Computed values

At the r2SCAN level, IrRhZr4 (I422, #97) shows an intraband plasma frequency of 3.30 eV, a root-mean-square Fermi velocity of 2.70 ×10⁵ m/s, a product of resistivity and mean free path of 13.7 ×10⁻¹⁶ Ω m², an ω_p,min of 3.18 eV, a maximum plasma energy ħω_p of 3.52 eV and a resistivity–mean free path product along the best axis of 13.1 ×10⁻¹⁶ Ω m².
According to r2SCAN, RhNi2W (Pnma, #62) has an imaginary dielectric function ε_2 (interband only) at 0.5 eV of 53, an imaginary dielectric function ε_2 (interband only) at 0.75 eV of 55, an imaginary dielectric function ε_2 (interband only) at 1 eV of 50, an imaginary dielectric function ε_2 (interband only) at 1.25 eV of 42, an imaginary dielectric function ε_2 (interband only) at 1.5 eV of 34 and an imaginary dielectric function ε_2 (interband only) at 2 eV of 38.
According to r2SCAN, Sc3InO2 (Pmmn) has an imaginary dielectric function ε_2 (interband only) at 3 eV of 9.6 and an imaginary dielectric function ε_2 (interband only) at 5 eV of 5.4.
At the HSE06 level, ScAg5F8 (I-4, #82) shows a calculated band gap of 2.45 eV.
At the r2SCAN level, Sn2Rh2La (P4/nmm, #129) shows an average interband contribution to Im(ε) in the 800–2500 nm range of 36.
At the r2SCAN level, Mo5W5Ta2 (C2/m, #12) shows a ΔE_f of -0.07 eV per atom.
At the r2SCAN level, IrZrMg2 (F-43m, #216) shows a ΔE_f of -0.43 eV per atom.
At the r2SCAN level, double perovskite OsCuSr2O6 shows a magnetic ordering (Curie) temperature of 163 K, a mean-field ordering temperature of 208 K, a Curie–Weiss temperature of 78 K and a magnon bandwidth W of 159 meV. In experiments on OsCuSr2O6 (I4/m), the Curie-Weiss temperature is -40 K (from a Curie–Weiss fit).
At the r2SCAN+rVV10 level, RbEuS2 (R-3m) shows a Eu 5d contribution to N(E_F) in states per eV per Eu atom of 0.034, a Eu 4f contribution to N(E_F) in states per eV per Eu atom of 1.76 and a S 3p contribution to N(E_F) in states per eV per S atom of 0.40.
At the HSE06 level, AgLi2IBr2 (Cmc21, #36) shows a calculated minimum vertical gap between the valence and conduction bands of 4.26 eV, a calculated electronic band gap E_g with SOC included of 4.06 eV and a calculated spin-orbit-corrected direct band-gap energy of 4.06 eV.
According to r2SCAN+U+rVV10, SnFeRb2Br6 (Immm, #71) has an a-axis electron effective mass of 1.0 m₀, an effective electron mass in the c direction of 1.3 m₀ and an effective electron mass in the b direction of 1.4 m₀.
At the r2SCAN level, La2NCl2F (Ibam, #72) shows an EFG V_zz (F) of -0.97 ×10²¹ V/m² and an asymmetry parameter of the electric field gradient at F of 0.38.